LaGaO3 (Imma) by WC -> average volume per atom 11.9 Å³ per atom [observed: LaGaO3 (Pnma): volume = 11.74 Å³/atom (diffraction)]
CuHg2GaSe4 (Ama2) by PET-OMat-S (machine-learned potential) -> bulk modulus K 49 GPa
Cu2HgSiS2TeSe (P1) by PBEsol -> average volume per atom 21.6 Å³ per atom
Pt2ZrTeSe5 (Cm) by r²SCAN -> hole effective mass (harmonic mean over directions) 0.778 m_e